DFT results

half-Heusler niobium iron antimonide by r2SCAN => Poisson's ratio (Hill average) 0.288, longitudinal speed of sound in a polycrystal 5.874 km/s, transverse speed of sound in a polycrystal 3.205 km/s, elastic Debye temperature 411.3 K [measured: Debye temperature 375 K (polycrystal, calorimetric, C/T vs T² fit below 11 K)]
Ti2LaKO6 (Fm-3m), in the unit cell of KLaHf2O6 by PBE => Poisson's ratio (Hill average) 0.200, longitudinal speed of sound in a polycrystal 6.304 km/s, transverse speed of sound in a polycrystal 3.862 km/s, elastic Debye temperature 525.9 K
alpha-caesium chloride by r²SCAN+D3(BJ) => Poisson's ratio (Hill average) 0.243, longitudinal speed of sound in a polycrystal 3.014 km/s, transverse speed of sound in a polycrystal 1.757 km/s, elastic Debye temperature 178.3 K [measured: Poisson's ratio 0.27 (cubic, polycrystal, 293 K), longitudinal speed of sound 2.839 km/s (CsCl structure, polycrystal, derived from elastic constants and density, VRH average), transverse speed of sound 1.586 km/s (CsCl type, 298 K, Hill average from single-crystal constants, ultrasonic pulse), Debye temperature 175 K (from measurements near half the Debye temperature)]
YB6 (Pm-3m) by r²SCAN+rVV10 => Poisson's ratio (Hill average) 0.293, longitudinal speed of sound in a polycrystal 8.909 km/s, transverse speed of sound in a polycrystal 4.820 km/s, elastic Debye temperature 749.8 K [measured: Debye temperature 922 K]
CSi7 (P-43m) by LDA => Poisson's ratio (Hill average) 0.224, Vickers hardness (empirical estimate) 11.71 GPa, longitudinal speed of sound in a polycrystal 9.179 km/s, transverse speed of sound in a polycrystal 5.476 km/s, elastic Debye temperature 705.3 K
cubic Laves phase lanthanum dialuminide (Fd-3m) by PBE => Poisson's ratio (Hill average) 0.217, longitudinal speed of sound in a polycrystal 5.232 km/s, transverse speed of sound in a polycrystal 3.145 km/s, elastic Debye temperature 366.8 K [measured: Debye temperature 331 K (calorimetric)]
Zn3Mo (Pm-3m), in the unit cell of TiZn3 by PBE => Poisson's ratio (Hill average) 0.252, longitudinal speed of sound in a polycrystal 4.960 km/s, transverse speed of sound in a polycrystal 2.858 km/s, elastic Debye temperature 382.4 K
gallium(III) arsenide, in the unit cell of GaP by PBE+D3(BJ) => Poisson's ratio (Hill average) 0.334, longitudinal speed of sound in a polycrystal 5.447 km/s, transverse speed of sound in a polycrystal 2.722 km/s, elastic Debye temperature 331.3 K [measured: unstrained GaAs (F-43m): longitudinal speed of sound 5.2 km/s (293 K), transverse speed of sound 3.35 km/s (300 K), Debye temperature 360 K (effective value at 300 K); unstrained GaAs (sphalerite, F-43m): Poisson's ratio 0.29]
Au2Na (Fd-3m) by PBEsol => Poisson's ratio (Hill average) 0.336, longitudinal speed of sound in a polycrystal 3.348 km/s, transverse speed of sound in a polycrystal 1.663 km/s, elastic Debye temperature 205.6 K
RbKMg2F6 (Fm-3m) by vdW-DF2 => Poisson's ratio (Hill average) 0.234, longitudinal speed of sound in a polycrystal 6.148 km/s, transverse speed of sound in a polycrystal 3.622 km/s, elastic Debye temperature 494.7 K
C15 CaNi2 (Fd-3m) by r2SCAN => Poisson's ratio (Hill average) 0.312, longitudinal speed of sound in a polycrystal 5.248 km/s, transverse speed of sound in a polycrystal 2.742 km/s, elastic Debye temperature 369.8 K
Ag2SiF6 (Fm-3m) by PBEsol => Poisson's ratio (Hill average) 0.410, longitudinal speed of sound in a polycrystal 3.241 km/s, transverse speed of sound in a polycrystal 1.268 km/s, elastic Debye temperature 185.2 K